Calculated properties

Compound; Symmetry; Case; Method; Remark; Volume [Å³ per atom]; experiment
Pb3SnSe4; R-3m; -; DFT (r2SCAN); -; 28.9; -
RuPd5; C2/m; -; DFT (r2SCAN); -; 14.7; -
HgCoS2; P63/mmc; -; MACE-MPA-0 (machine-learned potential); doubtful: it relaxed to a cell whose proportions differ from the given one's by over 8%; 20.0; -
2H-CuAlO2; -; under biaxial strain of +0.5% in the (10-10) plane; DFT (r2SCAN); -; 10.0; unstrained CuAlO2 (P63/mmc): volume 9.99 Å³/atom (diffraction)
HfPdAgAl; F-43m; -; DFT (PBEsol); -; 16.6; -
C4H5NO3; P212121; at p = 2 GPa; r2SCAN+rVV10; -; 8.0; C4H5NO3 (P212121) at ambient pressure: volume 9.60 Å³/atom (295 K, diffraction)
Mg2Au2Ga; Immm; -; PET-MAD-S 1.6 (machine-learned potential); -; 18.8; -
Cu2HgPbSe2Te2; C2; -2% uniaxial strain along [001]; PET-MAD-S 1.6 (machine-learned potential); -; 28.2; -
Ba2LuGaAu2Te6; C2/m; -; PET-OMat-S (machine-learned potential); -; 31.4; -
Al5Cd; Pmma; -; PET-OMat-S (machine-learned potential); -; 18.3; -
ZrS; P4/nmm; uniaxial [100] strain of -1%; DFT (PBEsol); -; 17.3; unstrained ZrS (P4/nmm): volume 19.88 Å³/atom (diffraction)
Ta2ReS2Se4; P3m1; -; r2SCAN+D3(BJ); -; 21.4; -
CsYCdSe3; Cmcm; -; DFT (r2SCAN); -; 32.1; volume 30.91 Å³/atom (153 K, diffraction)
ordered InGaTe1.5S1.5; Cm; -; PET-OMat-S+D3(BJ) (machine-learned potential); -; 26.6; -
LaPtGaSi; Cmcm; -; DFT (PBEsol); -; 20.1; -
Pd2Pb; P63/mmc; -; EAM (force field); -; 19.5; -